DFT results

With r2SCAN, we obtain for substitutional Ru on the Fe site (Ru_Fe) (site 3 of 5) in Fe₅Co₃Pt₈ [Pm, no. 6] (1 out of 10) an electronic DOS in a window of about ±0.4 eV centered on the Fermi energy of 0.588 states/eV per atom, a spin polarization near EF of -34.34 %, a total magnetization of the cell of 48.25 μB and a largest on-site spin moment of 3.388 μB.

Calculations on the neutral N vacancy (V_N) (site 2 of 4) in Zr₈N₇ [C2/m, no. 12] (calculated in a cell of 30 atoms) with HSE06 yield an electronic DOS in a window of about ±0.4 eV centered on the Fermi energy of 0.295 states/eV per atom.

Calculations on a neutral Ge-on-vanadium antisite defect (Ge_V) (site 1 of 4) in V₆WGe [Amm2, no. 38] (calculated in a cell of 32 atoms) with HSE06 yield an electronic DOS in a window of about ±0.4 eV centered on the Fermi energy of 0.477 states/eV per atom.

With SG4, we obtain for Ag₅Al₃ [Cm, no. 8] an electronic DOS in a window of about ±0.4 eV centered on the Fermi energy of 0.243 states/eV per atom.

With PBEsol, we obtain for a neutral Au vacancy in Sr2Pt3AuSi4 [P-4m2] (40-atom cell) an electronic DOS in a window of about ±0.4 eV centered on the Fermi energy of 0.442 states/eV per atom.

With rVV10, we obtain for substitutional As on the Te site (As_Te) (site 7 of 8) in NbWMo₂Te₈ [Pm, no. 6] (1 out of 32) an electronic DOS in a window of about ±0.4 eV centered on the Fermi energy of 0.400 states/eV per atom.

Calculations on substitutional S on the N site (S_N) (site 1 of 2) in In₃N₂As [P3m1, no. 156] (1 out of 8) with OFR2 yield an electronic DOS in a window of about ±0.4 eV centered on the Fermi energy of 0.153 states/eV per atom.

Calculations on substitutional Si on the Ir site (Si_Ir) in BaIr₂ [P4₃32, no. 212] (1 out of 16) with rev-vdW-DF2 yield an electronic DOS in a window of about ±0.4 eV centered on the Fermi energy of 0.555 states/eV per atom.

With PBEsol, we obtain for the neutral Hf vacancy (V_Hf) in Ca₃Hf₂ZrAs₆ [C2/m, no. 12] (calculated in a cell of 36 atoms) an electronic DOS in a window of about ±0.4 eV centered on the Fermi energy of 0.329 states/eV per atom.

Calculations on the neutral Pt vacancy (V_Pt) in Sc₃Pt₂Zn₉ [C2/m, no. 12] (calculated in a cell of 28 atoms) with HSE06 yield an electronic DOS in a window of about ±0.4 eV centered on the Fermi energy of 0.422 states/eV per atom.

With rev-vdW-DF2, we obtain for neutral interstitial N (Nᵢ) in HfTi₅V₂N₄ [Pm, no. 6] (calculated in a cell of 36 atoms) an electronic DOS in a window of about ±0.4 eV centered on the Fermi energy of 0.564 states/eV per atom.

Calculations on substitutional Mn on the Ni site (Mn_Ni) (site 4 of 4) in MoNi₉Al₂ [P4/mmm, no. 123] (dopant: Mn, 11.1%) with MVS yield an electronic DOS in a window of about ±0.4 eV centered on the Fermi energy of 0.699 states/eV per atom, a spin polarization near EF of -32.58 %, a total magnetization of the cell of 2.692 μB and a largest on-site spin moment of 3.056 μB.

With HSE06, we obtain for monoclinic Sr₂CoWO₆ an electronic DOS in a window of about ±0.4 eV centered on the Fermi energy of 0.000 states/eV per atom and a largest on-site spin moment of 2.684 μB. Experimentally, Sr2CoWO6 (P21/c) has an ordered moment of 2.35 μB (powder, for Co, 4 K, neutron diffraction).

With r²SCAN+rVV10, we obtain for substitutional Hg on the Zn site (Hg_Zn) in SrPtZn [P6̄m2, no. 187] (1 out of 8) an electronic DOS in a window of about ±0.4 eV centered on the Fermi energy of 0.383 states/eV per atom.

With PBEsol, we obtain for Mo₃Ge₄Si₂ [C2/m, no. 12] an electronic DOS in a window of about ±0.4 eV centered on the Fermi energy of 0.204 states/eV per atom.

Calculations on substitutional Ni on the Pt site (Ni_Pt) in TiIrPt₂ [P4/mmm, no. 123] (1 out of 16) with r2SCAN yield an electronic DOS in a window of about ±0.4 eV centered on the Fermi energy of 0.502 states/eV per atom.

With HSE06, we obtain for V substituting for Hf in HfNiP [Pnma] (1 in 8) an electronic DOS in a window of about ±0.4 eV centered on the Fermi energy of 0.331 states/eV per atom.

With MS0, we obtain for substitutional La on the Hf site (La_Hf) in Hf₄Co₇Ge₆ [Im3̄m, no. 229] (1 out of 8) an electronic DOS in a window of about ±0.4 eV centered on the Fermi energy of 0.485 states/eV per atom.

Calculations on BaPb₃Cu₄Te₈ [I4mm, no. 107] with OFR2 yield an electronic DOS in a window of about ±0.4 eV centered on the Fermi energy of 0.212 states/eV per atom.

Calculations on CrPt₅ [P6̄2m, no. 189] with r2SCAN yield an electronic DOS in a window of about ±0.4 eV centered on the Fermi energy of 1.211 states/eV per atom, a spin polarization near EF of 42.80 % and a largest on-site spin moment of 3.261 μB.

Calculations on the neutral Y vacancy (V_Y) (site 1 of 2) in LaY₃Te₄ [Cmmm, no. 65] (calculated in a cell of 48 atoms) with HISS yield an electronic DOS in a window of about ±0.4 eV centered on the Fermi energy of 0.491 states/eV per atom.

With r²SCAN+D3(BJ), we obtain for Pd2AuSn [P4/mmm] an electronic DOS in a window of about ±0.4 eV centered on the Fermi energy of 0.468 states/eV per atom.

Calculations on a neutral Cu vacancy in HfPdCu [P4/nmm] (24-atom cell) with HSE06 yield an electronic DOS in a window of about ±0.4 eV centered on the Fermi energy of 0.291 states/eV per atom.

Calculations on BaNbP2O8 [P-3m1] with BEEF-vdW yield an electronic DOS in a window of about ±0.4 eV centered on the Fermi energy of 0.391 states/eV per atom.

Calculations on NbW₂Cu₂Al₄ [C2/m, no. 12] with LDA yield an electronic DOS in a window of about ±0.4 eV centered on the Fermi energy of 0.684 states/eV per atom.

Calculations on TiSnSe₄ [C2/m, no. 12] with vdW-DF-C09 yield an electronic DOS in a window of about ±0.4 eV centered on the Fermi energy of 0.419 states/eV per atom.

With BEEF-vdW, we obtain for substitutional P on the C site (P_C) (site 1 of 4) in ordered Si₃.₅Ge₁.₅C₂ [P1, no. 1] (1 out of 8) an electronic DOS in a window of about ±0.4 eV centered on the Fermi energy of 0.185 states/eV per atom.

With PBEsol, we obtain for the neutral Nb vacancy (V_Nb) (site 4 of 4) in TaNb₇N₅ [Amm2, no. 38] (calculated in a cell of 26 atoms) an electronic DOS in a window of about ±0.4 eV centered on the Fermi energy of 0.469 states/eV per atom.

Calculations on Ba₂NiPd₃P₈ [P4̄m2, no. 115] with OFR2 yield an electronic DOS in a window of about ±0.4 eV centered on the Fermi energy of 0.325 states/eV per atom.

Calculations on substitutional vanadium on the Nb site in Cs₂NaNbOF₅ [I4mm, no. 107] (1 out of 4) with HSE06 yield an electronic DOS in a window of about ±0.4 eV centered on the Fermi energy of 0.000 states/eV per atom and a largest on-site spin moment of 0.809 μB.

With PBEsol, we obtain for substitutional Zr on the Ti site (Zr_Ti) in Ti₂Te [I4/mmm, no. 139] (1 out of 18) an electronic DOS in a window of about ±0.4 eV centered on the Fermi energy of 0.889 states/eV per atom.

With AM05, we obtain for ZrNb2Si2C5 [P3m1] an electronic DOS in a window of about ±0.4 eV centered on the Fermi energy of 0.301 states/eV per atom.